ZnSiO3 (Pnma), In substituting for Si, 12.5% In by hybrid DFT (HSE06) => calculated largest gap near EF 5.191 eV, calculated energy gap between occupied and unoccupied states 0.000 eV
palmierite-type Sr3V2O8 by optB86b-vdW => calculated largest gap near EF 3.674 eV, calculated energy gap between occupied and unoccupied states 3.674 eV [measured: band gap = 3.75 eV (powder, UV-vis diffuse reflectance)]
ordered In0.875Al0.125P0.75As0.25 (R3m), Al_In (q = 0) defect (site 7 of 7), 48-atom cell by GW (G0W0 from r2SCAN) => calculated largest gap near EF 1.071 eV, calculated energy gap between occupied and unoccupied states 1.071 eV
SrLa2O4 (Cmcm), S substituting for O (next to 2 La and 2 Sr), 1 in 16 by optPBE-vdW => calculated largest gap near EF 2.674 eV, calculated energy gap between occupied and unoccupied states 2.674 eV